DFT results

When orthorhombic LaCu$_{3}$O$_{2}$(CO$_{3}$) (space group Pcca) is calculated with r2SCAN+rVV10, the cell volume per atom is 13 Å3/atom.
We ran r2SCAN+rVV10 on CuHgPCl (space group P-1) and found that its cell volume per atom is 20 Å3/atom.
When monoclinic Au$_{3}$IrOF$_{4}$ (space group C2) is calculated with DFT-r2SCAN, the cell volume per atom is 15 Å3/atom.
We ran DFT-r2SCAN on orthorhombic Cs$_{3}$SI (space group Pnma) and found that its cell volume per atom is 50 Å3/atom.
We ran r2SCAN+rVV10 on tetragonal Cu$_{5}$AgP$_{2}$ (space group P4mm) and found that its cell volume per atom is 14 Å3/atom.
We ran r2SCAN+U on tetragonal BaNiO2 (space group P4/nmm, No. 129) and found that its cell volume per atom is 15 Å3/atom. Measurements on BaNiO2 (Cmcm) find a volume of 15.58 Å³/atom (diffraction).
When rhombohedral NaCd$_{6}$Al$_{5}$As$_{4}$S$_{8}$ (space group R3m) is calculated with r2SCAN+rVV10, the cell volume per atom is 24 Å3/atom.
When SrCuS2O6 (space group P21/m) is calculated with DFT-r2SCAN, the cell volume per atom is 16 Å3/atom.
When monoclinic TiNbAs$_{2}$ (space group P2$_{1}$/m) is calculated with DFT-r2SCAN, the cell volume per atom is 18 Å3/atom.
When monoclinic Cs$_{3}$Bi$_{2}$Cu$_{3}$S$_{6}$ (space group C2/m) is calculated with r2SCANh, the cell volume per atom is 28 Å3/atom.
We ran DFT-r2SCAN on monoclinic WRuIr$_{2}$Pt (space group P2$_{1}$/m) and found that its cell volume per atom is 14 Å3/atom.
When triclinic LaMg$_{2}$GaO$_{5}$ (space group P$\bar{1}$) is calculated with DFT-r2SCAN, the cell volume per atom is 11 Å3/atom.
We ran DFT-r2SCAN on trigonal Sn$_{3}$Si (space group P$\bar{3}$) and found that its cell volume per atom is 31 Å3/atom.
When monoclinic SnVO$_{3}$F (space group P2$_{1}$) is calculated with r2SCAN+rVV10, the cell volume per atom is 11 Å3/atom.
We ran DFT-r2SCAN on tetragonal KCl$_{4}$F$_{5}$ (space group I4/m) and found that its cell volume per atom is 21 Å3/atom.
We ran r2SCAN+rVV10 on orthorhombic Ti$_{2}$CO$_{2}$ (space group Pnnm) and found that its cell volume per atom is 11 Å3/atom.
When hexagonal TiP (space group P6$_{3}$/mmc) is calculated with r2SCAN+rVV10, the cell volume per atom is 16 Å3/atom.
We ran DFT-r2SCAN on rhombohedral Ti$_{9}$N (space group R$\bar{3}$m) and found that its cell volume per atom is 16 Å3/atom.
When rhombohedral KSr$_{5}$Ru$_{3}$Ta$_{2}$O$_{18}$ (space group R3) is calculated with DFT-r2SCAN, the cell volume per atom is 13 Å3/atom.
We ran DFT-r2SCAN on tetragonal MgNb$_{2}$Si (space group P4$_{2}$/mmc) and found that its cell volume per atom is 17 Å3/atom.
We ran r2SCAN+rVV10 on hexagonal AgNbS$_{2}$ (space group P$\bar{6}$m2) and found that its cell volume per atom is 19 Å3/atom.
When orthorhombic Os$_{2}$Si (space group Pbam) is calculated with DFT-r2SCAN, the cell volume per atom is 13 Å3/atom.
When monoclinic YTaF$_{8}$ (space group P2$_{1}$/c) is calculated with r2SCAN+rVV10, the cell volume per atom is 13 Å3/atom.
When orthorhombic V$_{2}$MoO$_{5}$ (space group Cmcm) is calculated with r2SCAN+U, the cell volume per atom is 12 Å3/atom.
We ran r2SCAN+rVV10 on rhombohedral Zr$_{2}$O$_{4}$(CO$_{2}$) (space group R$\bar{3}$m) and found that its cell volume per atom is 13 Å3/atom.
We ran DFT-r2SCAN on YPd4Au7 (space group P-1) and found that its cell volume per atom is 17 Å3/atom.
We ran DFT-r2SCAN on Zr3Mn3N (space group Fd-3m) and found that its cell volume per atom is 16 Å3/atom.
When monoclinic GaVO$_{3}$ (space group C2/c) is calculated with r2SCAN+U, the cell volume per atom is 11 Å3/atom.
When tetragonal K$_{2}$RuO$_{2}$ (space group P$\bar{4}$2m) is calculated with DFT-r2SCAN, the cell volume per atom is 26 Å3/atom.
We ran DFT-r2SCAN on triclinic FrWCl$_{7}$ (space group P$\bar{1}$) (nonmagnetic calculation) and found that its cell volume per atom is 31 Å3/atom.
We ran DFT-r2SCAN on cubic Co$_{8}$GeS$_{8}$ (space group Fm$\bar{3}$m) and found that its cell volume per atom is 16 Å3/atom.
We ran r2SCAN+rVV10 on monoclinic AuAl$_{2}$TiS$_{5}$ (space group Pc) and found that its cell volume per atom is 19 Å3/atom.